GW (G0W0@r2SCAN) gives Si₄B₃O₁₁N (P6̄, no. 174) a computed band gap of 7.37 eV.

r2SCAN gives CuHoAsO (P4/nmm, no. 129) a width of the clear window above the lowest plasmon of 0.38 eV, a width of the hyperbolic range of photon energy of 0.55 eV, a chroma C* of 12, a lightness L* of 49, a redness a* of -10 and a yellowness b* of -7.

r2SCAN gives ZrDy₁₆CaSe₉S₁₈ (P1, no. 1) a volume of 27.1 Å³/atom.

linear response in r2SCAN predicts that NaCl-type tin arsenide has an electron-phonon coupling λ of 0.55. Experiment gives it an electron–phonon coupling constant of 0.62 (by McMillan's formula, from transport and heat capacity measurements).

Boltzmann equation in r2SCAN+rVV10 predicts that hexagonal GeSb2Te4 (R-3m) (temperature: 300) has a mean width of the phonons, as a share of their frequency, at 300 K by the Boltzmann equation in r2SCAN of 8.20 %.

r2SCAN gives La3Y9Sc7Ga9Al3SbO48 (R3) a volume of 12.5 Å³/atom.

r2SCAN gives RhAc₃O₇ (Cmcm, no. 63) a density of 8.67 g/cm³, an energy above competing phases of 28 meV/atom and a cohesive energy of 6.02 eV/atom.

r2SCAN+U predicts that CuCsO₂ (R3̄, no. 148) has a net magnetic moment of 0.00 μB/atom.

r2SCAN gives Sn₄BiPTe₄ (Pnma, no. 62) a formation energy of -0.16 eV/atom.

r2SCAN gives Ni₂Fe₂Ta₃Mg₂Sr₂Sb₅S₂ (I4̄m2, no. 119) a volume of 20.8 Å³/atom.

r2SCAN+rVV10 gives barium disilicide (I4₁/amd, no. 141) a formation energy of -0.42 eV/atom. When BaSi2 (Pnma) is measured, the formation enthalpy is -140 kJ/mol (powder, Knudsen effusion vapour pressures).

r2SCAN+U predicts that ZnCu₈Pb₃O₈ (C2, no. 5) has a volume of 14.6 Å³/atom.

AMSET without the carriers' screening of phonons (r2SCAN's bands fitted to HSE06's, with spin-orbit coupling) predicts that RhInS₃ (I4₁/amd, no. 141) (temperature: 600, bands: hse06, carriers: electrons, doping: 19) has a mobility of electrons at 600 K by AMSET of 38 cm²/(V s), a mobility of electrons at 600 K by AMSET along the second-best axis of 43 cm²/(V s), a share of polar phonons in the pure crystal's scattering of electrons at 600 K of 93 %, a rate at which polar phonons scatter electrons in the pure crystal at 600 K of 81.6 per ps, a mobility with 10¹⁹ electrons per cm³ at 600 K by AMSET of 33 cm²/(V s) and a conductivity with 10¹⁹ electrons per cm³ at 600 K by AMSET of 52 S/cm.

r2SCAN gives a (011̄2)-oriented surface of Ti₄Al₃N₇ (P3m1, no. 156) a surface energy of 1.82 J/m2.

r2SCAN predicts that r-boron monosulfide has a formation energy of -0.47 eV/atom.

r2SCAN predicts that a (022̄1)-oriented surface of calcium titanate (R3c, no. 161) has a surface energy of 1.33 J/m2.

r2SCAN+rVV10 predicts that MoNbLiS₄ (P2/m, no. 10) (temperature: 300) has a lattice thermal conductivity in its best direction at 300 K by the Boltzmann equation in r2SCAN of 32.25 W/(m K), a mean lattice thermal conductivity with one isotope of each element at 300 K by the Boltzmann equation in r2SCAN of 22.47 W/(m K), a share of the heat-carrying phonons' scattering that is by four-phonon collisions at 300 K by the Boltzmann equation in r2SCAN of 3.3 %, a free path beyond which half of the heat is carried at 300 K by the Boltzmann equation in r2SCAN of 64.3 nm, a lattice thermal conductivity along a at 300 K by the Boltzmann equation in r2SCAN of 29.50 W/(m K) and a lattice thermal conductivity along b at 300 K by the Boltzmann equation in r2SCAN of 32.25 W/(m K).

HSE06 predicts that Hf₂ON₂ (P3̄c1, no. 165) has a volume of 12.6 Å³/atom.

r2SCAN gives MoRbO₃ (Pm3̄m, no. 221) a bulk modulus of 203 GPa.

r2SCAN gives ordered Cd₀.₅Zn₀.₅Te₀.₅Se₀.₅ (R3m, no. 160) a formation energy of -0.68 eV/atom.

HSE06 gives MoO3 (P212121) a computed band gap of 3.58 eV. In the lab, MoO3 (α, orthorhombic) shows a band gap of 3.0 eV (bulk, approximate value).

r2SCAN predicts that a (011̄5)-oriented surface of L11 CuPt (R3̄m, no. 166) has a surface energy of 1.96 J/m2.

r2SCAN+U predicts that NaAgCu2O4 (P2/m) has a largest atomic moment of 0.52 μB, a magnetisation of 0.14 T, a size of the spin polarisation at Fermi level of 9 % and a lead of parallel spins over the best other order of 8 meV per magnetic atom.

PBEsol gives Zr4InC3 (P63/mmc) a shear modulus of 114 GPa and a Young's modulus of 278 GPa.

r2SCAN+D4 predicts that PtSiS (R3m) has a volume of 17.8 Å³/atom.

HSE06 with spin-orbit coupling where it matters, averaged at 300 K, over all directions predicts that MgAg₂Te₂ (P4₂/nmc, no. 137) has a mean hole mass in HSE06 of 0.39 mₑ.

HSE06 gives ordered CaSn₀.₅Si₀.₅O₂Br (P1̄, no. 2) a computed band gap of 4.78 eV.

r2SCAN gives nickel ditelluride (Pnma, no. 62) a formation energy of -0.20 eV/atom. As measured, NiTe2 (P-3m1) has a formation enthalpy of -21 kcal/mol (298 K).

r2SCAN predicts that Al₂Ba₄NaB₈O₁₈Cl₃ (P4₂nm, no. 102) has a largest longitudinal piezoelectric stress coefficient of 0.33 C/m², a largest longitudinal piezoelectric strain coefficient of 2.6 pC/N, a largest longitudinal piezoelectric voltage coefficient of 42.3 mV m/N, a largest piezoelectric shear coefficient of 2.7 pC/N, a hydrostatic piezoelectric coefficient of 1.5 pC/N and a largest coupling of a longitudinal thickness vibration of 1.3 %.

HSE06 gives Ga₂CdGeN₄ (I4̄2m, no. 121) a computed band gap of 2.49 eV.

PBEsol predicts that SnSc₃B (Pm3̄m, no. 221) has a bulk modulus of 89 GPa.

r2SCAN predicts that GaGe (P3̄m1, no. 164) has a net magnetic moment of 0.00 μB/atom.